First-principles data

orthorhombic Gd<sub>3</sub>AsO<sub>7</sub> (#20) / MACE-MPA-0 (machine-learned potential) / volume: 13.2 Å^3/atom
zincblende MgTe / hybrid DFT (HSE06) / volume: 33.7 Å^3/atom; vs experiment: MgTe (P63mc): volume 32.42 Å³/atom (diffraction)
NaAgBaCoV2O8 (P3m1) / DFT-PBEsol / volume: 13.1 Å^3/atom
TiS3 (P21/m) / HSE06+D3 / volume: 18.5 Å^3/atom; vs experiment: volume 18.12 Å³/atom (293 K, diffraction)
orthorhombic Pt<sub>3</sub>Al (#65) / DFT (LDA) / volume: 14.4 Å^3/atom
monoclinic HfSnS<sub>2</sub>Se<sub>2</sub> (#8) / r2SCAN+D3(BJ) / volume: 24.6 Å^3/atom
Pt2Cu2Al (R-3m) / DFT (r2SCAN) / volume: 13.8 Å^3/atom
BaPdLiGa (R3m) / DFT-PBEsol / volume: 23.7 Å^3/atom
tetragonal CoNiAl (#107) / DFT-PBEsol / volume: 11.1 Å^3/atom
monoclinic Ag<sub>5</sub>Au<sub>3</sub> (#10) / hybrid DFT (HSE06) / volume: 17.6 Å^3/atom
Ge5Si4C (Imm2), +1% biaxial strain in the (001) plane / DFT-PBEsol / volume: 19.1 Å^3/atom
tetragonal Cd<sub>5</sub>Cu<sub>3</sub> (#107) / DFT-PBEsol / volume: 16.7 Å^3/atom